## Ir4SiGe3 in I4mm
DFT (PBE) results
volume: 15.2 Å³/atom

## PbHgSSe in P3m1, no. 156, at 2 GPa
vdW-DF2 results
volume: 33.7 Å³/atom

## In in Im-3m, at 1 GPa
DFT (PBE) results
volume: 27.0 Å³/atom
experimental value: In (I4/mmm) at ambient pressure: volume 26.02 Å³/atom (diffraction)

## In2GaAlP4 in P1, Cm order with 46% unlike pairs
SevenNet-l3i5+D3(BJ) (machine-learned potential) results
volume: 22.7 Å³/atom

## ordered Cd0.5Zn0.5S in P-4m2, no. 115
CHGNet 0.3.0 (machine-learned potential) results
volume: 23.0 Å³/atom

## AlMoN2 in P-3m1, at 1.5 GPa
DFT (PBE) results
volume: 9.3 Å³/atom

## ordered Ge0.5Si0.5O2 in Ima2, no. 46, at 1.5 GPa
PET-OMat-S (machine-learned potential) results
volume: 16.8 Å³/atom

## GeC in P63/mmc, no. 194
GFN1-xTB (tight binding) results
remark: doubtful: it relaxed to a cell whose proportions differ from the given one's by over 8%
volume: 19.2 Å³/atom

## GaIn2BN4 in Pm, no. 6
DFT-LDA results
volume: 11.5 Å³/atom

## HfTi3O8 in Cmmm, +0.75% biaxial strain in the (010) plane
DFT (PBEsol) results
volume: 11.0 Å³/atom

## CsLiTaNbO6 in R3m, no. 160
r2SCAN meta-GGA results
volume: 13.6 Å³/atom

## BiCl in C2/m, no. 12
rVV10 results
volume: 31.8 Å³/atom